Simulation summary

DFT (PBEsol) run on CdZn2S3 (Imm2, orthorhombic), -0.5% (100) biaxial strain finished: mean atomic volume = 21.1 A^3/atom
DFT (r2SCAN) run on W3GeSi5 (Fmm2, orthorhombic), uniaxially strained by -1% along [001] finished: mean atomic volume = 13.6 A^3/atom
PET-OMAD-S (machine-learned potential) run on YLuSi2O7 (C2, monoclinic) finished: mean atomic volume = 12.8 A^3/atom
DFT (r2SCAN) run on MgPb2TeO6 (Fm-3m) finished: mean atomic volume = 12.7 A^3/atom; vs observed: volume = 12.72 Å³/atom (diffraction)
DFT (PBEsol) run on TaMo (R-3m, rhombohedral) finished: mean atomic volume = 16.9 A^3/atom
PBE+D3(BJ) run on gamma-indium monoselenide (R3m, rhombohedral), under an applied pressure of 1.5 GPa finished: mean atomic volume = 28.0 A^3/atom
DFT (PBEsol) run on V3W (Fm-3m) finished: mean atomic volume = 13.6 A^3/atom
PBEsol+U run on chalcopyrite copper gallium diselenide (I-42d, tetragonal), under an applied pressure of 2 GPa finished: mean atomic volume = 20.9 A^3/atom; vs observed: CuGaSe2 (I-42d) at ambient pressure: volume = 21.76 Å³/atom (293 K, diffraction)
PBE+D3(BJ) run on TiS2 (titanium disulfide) (P-3m1, trigonal), uniaxially strained by -2.4% along [1-100] finished: mean atomic volume = 17.7 A^3/atom; vs observed: unstrained TiS2 (P-3m1): volume = 19.14 Å³/atom (diffraction)
DFT (PBE) run on B2 W0.5Mo0.5 (Pm-3m, cubic) finished: mean atomic volume = 15.9 A^3/atom
CHGNet 0.3.0 (machine-learned potential) run on CaCuOS (Pmmm, orthorhombic), under an applied pressure of 3 GPa finished: mean atomic volume = 15.6 A^3/atom
DFT (PBEsol) run on HfNbTiN3 (Imm2) finished: mean atomic volume = 10.4 A^3/atom
DFT (PBEsol) run on ordered Sn0.25Ge0.75 (R3m, rhombohedral) finished: mean atomic volume = 25.8 A^3/atom
DFT (PBEsol) run on hexagonal cesium cadmium bromide, uniaxially strained by +1% along [0001] finished: mean atomic volume = 33.9 A^3/atom; vs observed: unstrained CsCdBr3 (P63mc): volume = 34.87 Å³/atom (293 K, diffraction)
DFT (PBEsol) run on 2H delafossite copper aluminum oxide, under an applied pressure of 10 GPa finished: mean atomic volume = 9.4 A^3/atom; vs observed: CuAlO2 (P63/mmc) at ambient pressure: volume = 9.99 Å³/atom (diffraction)
PET-OMat-S (machine-learned potential) run on 3R-LaCuO2 finished: mean atomic volume = 18.3 A^3/atom; vs observed: volume = 18.10 Å³/atom (diffraction)
DFT (PBE) run on fluorite-type SnO2 (Fm-3m) finished: mean atomic volume = 11.4 A^3/atom; vs observed: SnO2 (P42/mnm): volume = 11.92 Å³/atom (diffraction)
DFT (PBEsol) run on cubic ReO3 (Pm-3m), +1% biaxial strain in the (110) plane finished: mean atomic volume = 13.5 A^3/atom; vs observed: unstrained ReO3 (Pm-3m): volume = 13.02 Å³/atom (diffraction)
PET-OMat-S (machine-learned potential) run on BiRuFe2O6 (R3), at 2.5 GPa (remark: not the ground state) finished: mean atomic volume = 11.8 A^3/atom
WC run on ZrWO5 (I4mm) finished: mean atomic volume = 19.5 A^3/atom
MACE-MPA-0 (machine-learned potential) run on BaAl2PbO6 (P4/mmm, tetragonal) finished: mean atomic volume = 11.8 A^3/atom
PBE+D3(BJ) run on ReWS4 (P-6m2, hexagonal) finished: mean atomic volume = 17.2 A^3/atom
optB88-vdW run on KMnF3 (P4/mmm) finished: mean atomic volume = 14.8 A^3/atom; vs observed: KMnF3 (Pm-3m): volume = 14.70 Å³/atom (298 K, diffraction)
DFT (PBEsol) run on filled skutterudite LaRu4As12 finished: mean atomic volume = 18.1 A^3/atom